zinc blende FeN | DFT-PBEsol | atomic volume: 9.2 Å³/atom; vs lab value: volume = 9.99 Å³/atom (diffraction)
CdZn3O4 in No. 156, -0.75% biaxial strain in the (0001) plane | MACE-MPA-0 (machine-learned potential) | atomic volume: 13.3 Å³/atom